r2SCAN meta-GGA run on B2 ScPt finished: formation energy from the elements = -1.30 eV per atom; vs experiment: formation enthalpy = -209.6 kJ/mol, or -1.086 eV/atom
r2SCAN+rVV10 run on PdSe2Cl6 [P-1] finished: formation energy from the elements = -0.53 eV per atom